First-principles data

Zn₂I₅Cl (space group #5) / HSEsol / calculated VBM–CBM gap: 2.95 eV
BiScGeTe4 (space group Pnma) / HSE / calculated VBM–CBM gap: 0.78 eV
CdP₂ (space group #98) / r2SCAN+rVV10 / calculated VBM–CBM gap: 0.99 eV; vs measured: CdP2 (P43212): band gap = 2.02 eV (single crystal, 293 K)
ZnSnF₄ (space group #52) / TASK / calculated VBM–CBM gap: 4.35 eV
YBr2 (space group I4/mmm) / r2SCAN+rVV10 / calculated VBM–CBM gap: 0.00 eV
MgZn₃Te₄ (space group #121) / HSE / calculated VBM–CBM gap: 2.45 eV; vs measured: MgZn3Te4 (alloy, F-43m): band gap = 2.4 eV (UV-vis-NIR transmittance)
Co₃Ga₃O₈ (space group #212) / HSE / calculated VBM–CBM gap: 3.96 eV
BSO₄F (space group #143) / HSE / calculated VBM–CBM gap: 8.97 eV
LiNi₂₀Si₂B₆ (space group #225) / r²SCAN / calculated VBM–CBM gap: 0.00 eV
Pt2SiS6 (space group P-31m) / TASK / calculated VBM–CBM gap: 1.64 eV
BaY₄Si₃O₁₃ (space group #173) / HSE / calculated VBM–CBM gap: 6.24 eV
LaAg3O6 (space group C2/m) / HSE / calculated VBM–CBM gap: 1.81 eV
Hf₂NbAl (space group #63) / r²SCAN / calculated VBM–CBM gap: 0.00 eV
ScAg3In2 (space group P63/mmc) / r²SCAN / calculated VBM–CBM gap: 0.00 eV
MgAl₄Te₇ (space group #1) / HSEsol / calculated VBM–CBM gap: 2.02 eV
SiSe₂ (space group #122) / r2SCAN+rVV10 / calculated VBM–CBM gap: 2.74 eV; vs measured: SiSe2 (phase not stated): band gap = 2.4 eV
LaAgZnTeO₆ (space group #4) / HSE / calculated VBM–CBM gap: 2.87 eV
Bi₁₀SiF₆ (space group #2) / HSE / calculated VBM–CBM gap: 0.00 eV
GdAlO3 perovskite (space group Pnma) / HSE / calculated VBM–CBM gap: 6.83 eV; vs measured: optical gap = 7.08 eV (host exciton energy)
Li2ZnAl2(CN2)5 (space group C222) / B3LYP / calculated VBM–CBM gap: 5.38 eV
MnF₃ (space group #167) / HSE / calculated VBM–CBM gap: 1.08 eV
K₂Cu₃S₂Cl (space group #166) / HSE / calculated VBM–CBM gap: 2.57 eV
LiAlTiO4 (space group Imma) / r2SCANh / calculated VBM–CBM gap: 4.05 eV
Zn2Re2O9 (space group C2/m) / HSE / calculated VBM–CBM gap: 2.87 eV
LaPtSb₃ (space group #57) / r²SCAN / calculated VBM–CBM gap: 0.00 eV
MnFeNi₄ (space group #12) / r²SCAN / calculated VBM–CBM gap: 0.00 eV
ZnSi₂C₂ (space group #166) / HSE / calculated VBM–CBM gap: 0.00 eV
ZnGa₂SnP₄ (space group #7) / HSE06+D3 / calculated VBM–CBM gap: 1.79 eV
Sc₇Ti₂TaN₁₀ (space group #12) / r²SCAN / calculated VBM–CBM gap: 0.00 eV
ZnGeAsP (space group #9) / r²SCAN / calculated VBM–CBM gap: 1.16 eV
HfZrOs₂ (space group #38) / r²SCAN / calculated VBM–CBM gap: 0.00 eV
ZnBeTe₂ (space group #122) / HSE / calculated VBM–CBM gap: 2.77 eV